Nd3FeGaSe7 (P63): theory against experiment

Lattice constant a
- calculated, DFT-PBE: 10.32 Å
- expt.: 10.245 Å (293 K, diffraction)
- expt.: 10.223 Å (powder XRD)

Lattice constant c
- calculated, DFT-PBE: 6.526 Å
- expt.: 6.406 Å (powder XRD)
- expt.: 6.408 Å (X-ray diffraction)

Volume
- calculated, DFT-PBE: 25.1 Å³/atom
- calculated, DFT (r2SCAN): 24.97 Å³/atom
- expt.: 24.27 Å³/atom (293 K, diffraction)